rVV10 run on C14H14Cl2N2OZn [P-1] finished: calculated energy gap = 1.8 eV
HSE06+D3 run on orthorhombic POCl3 [Pmn2_1] finished: calculated energy gap = 6.4 eV
DFT (r2SCAN) run on trigonal In5AlAs4Sb2 [P3m1] finished: E_form = -0.3 eV/atom
DFT (PBEsol) run on tetragonal Au5Cu3 [P4/mmm] finished: B0 = 172 GPa
DFT (r2SCAN) run on TiAlTa2O8 [P2] finished: net magnetic moment μ = 0.1 μB per atom
DFT (PBEsol) run on orthorhombic Pd4CdAg2 [Immm] finished: atomic volume = 16 A^3/atom
DFT (r2SCAN) run on alpha-ThSi2-type lanthanum disilicide [I4_1/amd] finished: density of states within about 0.2 eV of the Fermi energy = 0.438 states/eV per atom
DFT (PBEsol) run on ordered Sb2S1.5Se1.5, 2D slab, in-plane εxx = εyy = +1% finished: orientationally averaged effective hole mass (harmonic average) = 0.378 m₀, energy relative to the unstrained structure = 0.792 meV atom⁻¹, avg. in-plane σ2D (tension > 0) = 0.377 N/m
RPA@r²SCAN run on trigonal PbHgSe2 [P-3m1] finished: energy difference ΔE with respect to the P3m1 phase = 64.33 meV atom⁻¹
DFT (PBEsol) run on Na2NiCrF7 [Imma], -1% biaxial strain in the (001) plane finished: atomic volume = 12 A^3/atom; vs lab value: unstrained Na2NiCrF7 (Imma): volume = 12.37 Å³/atom (diffraction)
r²SCAN+D3(BJ) run on monoclinic VSn2TaTe7Se [Pm], under 4 GPa pressure finished: d_max from Ta to its first coordination shell = 2.770 angstrom, volumetric strain = -10.10 %
DFT (PBEsol) run on GaAsO4 [P21/c] finished: isotropic aggregate VS = 4.409 km/s, Debye temperature ΘD from the average sound velocity = 685.4 K